Computed values

## hcp Mg (P63/mmc), -1% biaxial strain in the (0001) plane
EAM (force field) results
average volume per atom: 22.4 Å³/atom
expt.: unstrained Mg (P63/mmc): volume = 23.79 Å³/atom (diffraction)

## Fe3TlTe3 (P63/m)
DFT-PBE results
magnetic moment per atom: 0.88 Bohr magnetons per atom

## Pb2HfTiO6 (Fm-3m), -1.2% uniaxial strain along [110]
DFT (r2SCAN) results
strain energy: 1.268 meV/atom
uniaxial stress (tension positive): -2.524 GPa

## AgBeN (P21/c)
HSEsol results
calculated lowest direct band-gap energy E_dir: 2.232 eV

## KSnP (P63mc)
DFT (r2SCAN) results
θ_D^el: 260.9 K

## HfSe2 (I-42d)
DFT-PBE results
average volume per atom: 35.7 Å³/atom

## antifluorite Li2Se
GW (G₀W₀@PBE) results
calculated energy gap: 4.57 eV

## SnO2 (P3221)
PBEsol+D3 results
formation enthalpy: -1.27 eV/atom
expt.: SnO2 (rutile, P42/mnm): formation enthalpy = -138.8 kcal/mol, or -2.006 eV/atom